{"formula": "La2SbF2Cl", "sg": "P4mm", "xc": "PET-MAD-S 1.6 (machine-learned potential)", "mean atomic volume [Å3/atom]": 22.2}
{"formula": "Er2CoSi2", "sg": "C2/m", "experiment": "volume = 18.35 Å³/atom (diffraction)", "xc": "GGA-PBE", "mean atomic volume [Å3/atom]": 18.3}
{"formula": "Pd2GeSi", "sg": "Pmma", "xc": "optB88-vdW", "mean atomic volume [Å3/atom]": 15.8}
{"formula": "titanium molybdenum nitride Ti4MoN5", "sg": "R-3m, no. 166", "case": "under uniaxial strain of +3% in the [0001] direction", "xc": "PET-OMAD-S (machine-learned potential)", "mean atomic volume [Å3/atom]": 9.5}
{"formula": "Pb4SnSeTe4", "sg": "Imm2", "xc": "PET-OMat-S (machine-learned potential)", "mean atomic volume [Å3/atom]": 33.9}
{"formula": "Ce-Ir compound CeIr5", "sg": "P6/mmm, no. 191", "experiment": "volume = 17.43 Å³/atom (diffraction)", "xc": "MACE-MPA-0 (machine-learned potential)", "mean atomic volume [Å3/atom]": 17.7}
{"formula": "bismuth telluride Bi2Te", "sg": "P-3m1, no. 164", "xc": "LDA", "mean atomic volume [Å3/atom]": 33.0}
{"formula": "β1-AlCu3", "xc": "GGA-PBE", "mean atomic volume [Å3/atom]": 12.6}
{"formula": "indium gallium aluminum arsenide InGaAlAs3", "sg": "Cm, no. 8", "xc": "SevenNet-l3i5 (machine-learned potential)", "mean atomic volume [Å3/atom]": 25.6}
{"formula": "AgCu2Sn", "sg": "Pm", "case": "+0.8% uniaxial strain along [010]", "xc": "PET-MAD-S 1.6 (machine-learned potential)", "mean atomic volume [Å3/atom]": 15.8}
{"formula": "Si3Ge5", "sg": "Pm", "xc": "GGA-PBEsol", "mean atomic volume [Å3/atom]": 21.8}
{"formula": "TiTaO4", "sg": "P-4m2", "case": "at 2.5 GPa", "xc": "MACE-MPA-0 (machine-learned potential)", "mean atomic volume [Å3/atom]": 10.4}
{"formula": "hafnium tantalum niobium carbide HfTaNbC3", "sg": "P3m1, no. 156", "case": "under uniaxial strain of -3% in the [0001] direction", "xc": "GGA-PBE", "mean atomic volume [Å3/atom]": 11.5}
{"formula": "HgCd2SeTe2", "sg": "P3m1", "xc": "SevenNet-l3i5 (machine-learned potential)", "mean atomic volume [Å3/atom]": 34.4}
{"formula": "dhcp cobalt", "experiment": "Co (Fm-3m): volume = 11.17 Å³/atom (diffraction)", "xc": "LDA", "mean atomic volume [Å3/atom]": 10.0}
{"formula": "GeBi2S2Te2", "sg": "Imm2, no. 44", "xc": "r²SCAN", "mean atomic volume [Å3/atom]": 32.9}
{"formula": "rhodium aluminide", "sg": "P63/mmc, no. 194", "xc": "GGA-PBEsol", "mean atomic volume [Å3/atom]": 13.8}
{"formula": "dinickel germanide", "sg": "P63/mmc, no. 194", "case": "P = 6 GPa", "xc": "r²SCAN", "mean atomic volume [Å3/atom]": 11.2}
{"formula": "NaLuSSe", "sg": "I41md, no. 109", "case": "under uniaxial strain of +0.5% in the [110] direction", "xc": "PET-MAD-S 1.6 (machine-learned potential)", "mean atomic volume [Å3/atom]": 22.5}
{"formula": "cubic vacancy-ordered double perovskite rubidium hexaiodostannate", "experiment": "volume = 43.36 Å³/atom (diffraction)", "xc": "PET-MAD-S 1.6 (machine-learned potential)", "mean atomic volume [Å3/atom]": 43.4}
{"formula": "BiSc2Ga3N6", "sg": "P3m1", "xc": "PET-MAD-S 1.6 (machine-learned potential)", "mean atomic volume [Å3/atom]": 11.1}
{"formula": "BaAg2SnSe4", "sg": "I222", "case": "+1.5% uniaxial strain along [001]", "experiment": "unstrained BaAg2SnSe4 (I222): volume = 27.81 Å³/atom (298 K, diffraction)", "xc": "GGA-PBEsol", "mean atomic volume [Å3/atom]": 27.4}
{"formula": "Ga3InN3Sb", "sg": "Pmm2, no. 25", "xc": "GFN1-xTB (tight binding)", "mean atomic volume [Å3/atom]": 15.9}
{"formula": "hafnium titanium oxide HfTi5O6", "sg": "P-6, no. 174", "xc": "PET-OMat-S (machine-learned potential)", "mean atomic volume [Å3/atom]": 10.9}
{"formula": "Ga6AlP2As5", "sg": "Cm", "case": "-1% uniaxial strain along [100]", "xc": "SevenNet-l3i5 (machine-learned potential)", "mean atomic volume [Å3/atom]": 22.7}
{"formula": "europium zinc aluminum phosphide EuZnAlP2", "sg": "P21/m, no. 11", "case": "under uniaxial strain of +1.5% in the [010] direction", "xc": "GGA-PBE", "mean atomic volume [Å3/atom]": 20.0}
{"formula": "cobalt zirconium silicide Co2ZrSi6", "sg": "P-3m1, no. 164", "xc": "GGA-PBE", "mean atomic volume [Å3/atom]": 14.7}
{"formula": "gallium nitride", "experiment": "volume = 11.52 Å³/atom (diffraction)", "xc": "GGA-PBE", "mean atomic volume [Å3/atom]": 11.8}
{"formula": "AlB2N3", "sg": "Cmcm, no. 63", "xc": "rev-vdW-DF2", "mean atomic volume [Å3/atom]": 10.5}
{"formula": "platinum", "case": "P = 4 GPa", "experiment": "Pt (Fm-3m) at ambient pressure: volume = 15.08 Å³/atom (diffraction)", "xc": "MEAM (force field)", "mean atomic volume [Å3/atom]": 14.8}
{"formula": "CuIn2", "sg": "P-3m1", "case": "at 2 GPa", "xc": "PET-MAD-S 1.6 (machine-learned potential)", "mean atomic volume [Å3/atom]": 19.6}
{"formula": "ordered ZnS0.5Se0.5", "sg": "P-4m2, no. 115", "case": "biaxially strained by -0.75% in the (110) plane", "xc": "PBE+D3(BJ)", "mean atomic volume [Å3/atom]": 20.8}